{"formula": "GaIn2P3", "sg": "P3m1", "xc": "MACE-MPA-0 (machine-learned potential)", "cell volume per atom [A^3/atom]": 24.8}
{"formula": "rock-salt AsGa", "sg": "Fm-3m", "xc": "PBE+D4", "cell volume per atom [A^3/atom]": 18.7, "lab value": "AsGa (F-43m): volume = 22.59 Å³/atom (diffraction)"}
{"formula": "Ge3Pb", "sg": "R3m", "xc": "PET-OMAD-S (machine-learned potential)", "cell volume per atom [A^3/atom]": 27.2}
{"formula": "Ba2ZrSnO6", "sg": "P4/mmm", "case": "-1.2% biaxial strain in the (001) plane", "xc": "PBE", "cell volume per atom [A^3/atom]": 14.6}
{"formula": "ScBi2FeO6", "sg": "R3", "xc": "SevenNet-l3i5 (machine-learned potential)", "cell volume per atom [A^3/atom]": 13.4}
{"formula": "ordered InP0.25As0.75", "sg": "Amm2", "xc": "LDA", "cell volume per atom [A^3/atom]": 26.9}
{"formula": "FeMnNi", "sg": "I4mm", "case": "uniaxial strain ε = +0.75% along [001]", "xc": "PET-OMat-S (machine-learned potential)", "remark": "not the ground state", "cell volume per atom [A^3/atom]": 11.3}
{"formula": "GaLuSn", "sg": "Imma", "xc": "PET-OMAD-S (machine-learned potential)", "cell volume per atom [A^3/atom]": 22.1}
{"formula": "ordered Hf0.5Ti0.5O2", "sg": "P-421m", "case": "uniaxial strain ε = -0.5% along [100]", "xc": "PBE", "cell volume per atom [A^3/atom]": 11.7}
{"formula": "SnGe", "sg": "F-43m", "xc": "r2SCAN", "cell volume per atom [A^3/atom]": 28.8}
{"formula": "CdHgSe4Zn2", "sg": "P3m1", "case": "P3m1 site ordering, fraction of unlike pairs = 40%", "xc": "Stillinger-Weber (force field)", "cell volume per atom [A^3/atom]": 25.2}
{"formula": "GaN2Y", "sg": "P4/mmm", "xc": "PW91", "cell volume per atom [A^3/atom]": 12.9}
{"formula": "HgPPt5", "sg": "P4/mmm", "case": "under biaxial strain of +3.6% in the (001) plane", "xc": "SevenNet-l3i5 (machine-learned potential)", "cell volume per atom [A^3/atom]": 16.8}
{"formula": "L12 Au3Pd", "xc": "PBE", "cell volume per atom [A^3/atom]": 17.2}
{"formula": "GaInO3", "sg": "R-3", "xc": "LDA", "cell volume per atom [A^3/atom]": 11.0, "lab value": "GaInO3 (P63/mmc): volume = 11.42 Å³/atom (diffraction)"}
{"formula": "GeHf2O8Sn", "sg": "Cmmm", "case": "under biaxial strain of +0.75% in the (010) plane", "xc": "PBEsol", "cell volume per atom [A^3/atom]": 11.7}